In experiments on Fe3Ga (Fm-3m), the ordered moment is 2.5 μB (for Fe). We ran SOGGA on L12 Fe₃Ga (#221) and found that its electronic DOS in a window of about ±0.4 eV centered on the Fermi energy is 0.689 states/eV per atom, its spin polarization ratio near the Fermi energy is -13.56 % and its maximum local spin moment is 2.307 μ_B. When the (110) surface of Mg3Sc4Ru (P4/mmm) (9.1 Å film) is calculated with r²SCAN, the electronic DOS in a window of about ±0.2 eV centered on the Fermi energy is 0.990 states/eV per atom. We ran GGA-PBEsol on the (010) surface of Ag2Au2AsF (Fdd2) (10.7 Å film) and found that its average nearest-neighbor distance ⟨dNN⟩ is 2.392 angstrom, its slab thickness d between the centres of the outermost atoms is 9.225 angstrom and its shortest interatomic contact is 2.263 angstrom. When Zr substituting for V (site 1 of 2) in monoclinic InVO4 (C2/m) (1 in 4) is calculated with DD-RSH-CAM, the calculated widest gap in the density of states around EF is 3.701 eV, the calculated gap between the highest occupied and lowest unoccupied levels is 3.701 eV, the total magnetic moment per cell is 1 μ_B and the maximum local spin moment is 0.561 μ_B. When Mg₃RhZn₈ (#160) is calculated with HSE (remark: doubtful), the electronic DOS in a window of about ±0.4 eV centered on the Fermi energy is 0.176 states/eV per atom. When the (010) surface of Ca₃Pt₄Si₂ (#12) (d_slab = 4.2 Å) is calculated with HSE, the electronic DOS in a window of about ±0.2 eV centered on the Fermi energy is 0.325 states/eV per atom. We ran HSEsol on the (001) surface of La₂PtPd₂ (#71) (d_slab = 12.1 Å) (remark: doubtful: it includes the strain energy of another functional's geometry) and found that its γ_surf is 1.5 J/m2. We ran AM05 on a silicon-on-arsenic substitution (4-fold site) in Mg₄PbP₂As₂ (#123) (1 out of 8) and found that its electronic DOS in a window of about ±0.4 eV centered on the Fermi energy is 0.453 states/eV per atom.